{"compound": "Bi2BrICl4", "system": "2D sheet", "method": "GGA-PBE", "effective mass of electrons [m0]": 0.67}
{"compound": "theta-dinickel silicide", "space_group": "P63/mmc, no. 194", "method": "GGA-PBE", "N(E) within ~0.2 eV of E_F [states/eV per atom]": 0.574}
{"compound": "orthorhombic Ge2ScSb3Se8", "space_group": "C222, no. 21", "method": "MACE-MPA-0 (machine-learned potential)", "lowest Γ-point phonon frequency excluding acoustic modes (imaginary reported as negative) [cm-1]": -101.5}
{"compound": "monoclinic AlB5N6", "space_group": "Cm, no. 8", "system": "+2.4% (001) biaxial strain, out-of-plane dimension fixed", "method": "GGA-PBE", "calculated electronic band gap [eV]": 4.8}
{"compound": "trigonal GeSi5", "space_group": "P3m1, no. 156", "method": "DFT-LDA", "volume [Å3/atom]": 20}
{"compound": "Ti2NbTa2C5", "space_group": "R3m", "method": "GGA-PBEsol", "N(E) within ~0.2 eV of E_F [states/eV per atom]": 0.318}
{"compound": "MoSiC2", "space_group": "P3m1", "system": "+3% uniaxial strain along [0001]", "method": "PET-OMat-S (machine-learned potential)", "volume [Å3/atom]": 12}
{"compound": "PbTiO2S", "space_group": "Pmm2", "method": "r²SCAN", "calculated electronic band gap [eV]": 0.9}
{"compound": "NbMoS3Se", "space_group": "P3m1", "method": "GGA-PBE", "N(E) within ~0.2 eV of E_F [states/eV per atom]": 0.453}
{"compound": "orthorhombic CuGaSSe", "space_group": "Pmm2, no. 25", "method": "GGA-PBE", "maximum first-shell bond length around sulfur [angstrom]": 2.377}
{"compound": "trigonal Ge5Si7", "space_group": "P3m1, no. 156", "method": "MACE-MPA-0 (machine-learned potential)", "bulk modulus B_0 [GPa]": 81}
{"compound": "hexagonal CaHCl (calcium hydride chloride)", "space_group": "P63/mmc, no. 194", "method": "SCAN", "formation energy per atom [eV atom⁻¹]": -1.7, "observed": "CaHCl (P4/nmm): formation enthalpy = -504.2 kJ/mol (at 298 K)"}
{"compound": "beta-tritin tetranitride", "method": "PBE+D3(BJ)", "volume [Å3/atom]": 17}
{"compound": "cubic RbLiTa2O6", "space_group": "Fm-3m, no. 225", "system": "under an applied pressure of 2.5 GPa", "method": "PBE0@PBE", "calculated electronic band gap [eV]": 4.7}
{"compound": "hexagonal LaIr3Si2", "space_group": "P6/mmm, no. 191", "method": "PET-MAD-S 1.6 (machine-learned potential)", "lowest Γ-point phonon frequency excluding acoustic modes (imaginary reported as negative) [cm-1]": 67.53}
{"compound": "BaSrNb2O6", "space_group": "P4/mmm", "method": "MACE-MPA-0 (machine-learned potential)", "remark": "without LO-TO splitting", "top zone-centre optical mode [cm-1]": 557}